Calculated properties

monoclinic O1 P1 Y1 Zn1 (C2/m) was studied in vdW-DF2, where its calculated energy gap equals 1.3 eV.
rhombohedral As1 Be1 Cs4 P1 (R3m) was studied in DFT (PBEsol), where its calculated energy gap equals 1.0 eV.
Within HSE06 hybrid DFT, Sc4SiGeO10 (I-4m2) is found to have a calculated energy gap of 4.6 eV.
Within HSE06 hybrid DFT, hexagonal Sn2 V1 (P6422) is found to have a calculated energy gap of 0.0 eV.
Within HSE06 hybrid DFT, tetragonal Au1 Mg1 Zn2 (I4/mmm) is found to have a calculated energy gap of 0.0 eV.
A nanosheet of monoclinic As1 P1 (C2/m) (5 layers) was studied in vdW-DF, where its calculated energy gap equals 0.0 eV. Experimentally, bulk P0.5As0.5 (alloy, Cmce) has a band gap of 0.26 eV (absorption edge from polarised infrared reflection).
trigonal Fe1 V2 (10-10) (P-3m1) (14.0 Å film) was studied in DFT-LDA, where its calculated energy gap equals 0.0 eV.
Within HSE06 hybrid DFT, Be6CdHgS8 (F-43m) is found to have a calculated energy gap of 3.6 eV.
trigonal N2 O1 Ti6 (10-10) (P-31m) (13.4 Å film) was studied in HSE06 hybrid DFT, where its calculated energy gap equals 0.0 eV.
Within r2SCAN meta-GGA, a (100) film of MgAg2Cu (about 10 Å thick ({110} on the underlying tetragonal axes)) is found to have a calculated energy gap of 0.0 eV.
Within HSE06 hybrid DFT, hexagonal Mg1 Pd1 Y1 (P-62m) is found to have a calculated energy gap of 0.0 eV.
Within BLYP, orthorhombic Ge2 Si2 Ti1 W1 (F222) is found to have a calculated energy gap of 0.0 eV.
cubic N4 Ta2 Zn1 (Fd-3m) was studied in SCAN0, where its calculated energy gap equals 1.9 eV.
Within HSE06 hybrid DFT, hexagonal Co6 Si6 Ta1 (10-11) (P6/mmm) (10.9 Å film) is found to have a calculated energy gap of 0.0 eV.
triclinic Fe5 Mn2 (1 0 0) (P-1) (8.7 Å film) was studied in HSE12s, where its calculated energy gap equals 0.0 eV.
Within HSE06+D3, monoclinic Bi8 S3 Te9 (Pm) is found to have a calculated energy gap of 1.2 eV.
Within HSE03+SOC, cubic Al2 Ni1 Rh1 (1 1 0) (Fm-3m) (12.4 Å film) is found to have a calculated energy gap of 0.0 eV.
A nanosheet of monoclinic Nb1 S2 Se2 Sn1 (C2/m) (2 layers) was studied in r2SCAN+D3(BJ), where its calculated energy gap equals 0.0 eV.
hexagonal Co1 Ni3 (11-20) (P-6m2) (3.7 Å film) was studied in HSE06 hybrid DFT, where its calculated energy gap equals 0.0 eV.
monoclinic Ge1 Si7 (Cm) was studied in r2SCAN meta-GGA, where its calculated energy gap equals 0.6 eV.
trigonal Hg1 Mg2 Te4 Zn1 (11-20) (P3m1) (6.7 Å film) was studied in AM05, where its calculated energy gap equals 2.2 eV.
Within r2SCAN meta-GGA, the (11-20) surface of InAl3P3Sb (R3m) (8.1 Å film) is found to have a calculated energy gap of 1.3 eV.
Within r2SCAN+SOC, the (11-20) surface of BaRhCu2 (R-3m) (4.3 Å film) is found to have a calculated energy gap of 0.0 eV.
Within r2SCAN meta-GGA, tetragonal Ti4 Zr1 (I4/m) is found to have a calculated energy gap of 0.0 eV.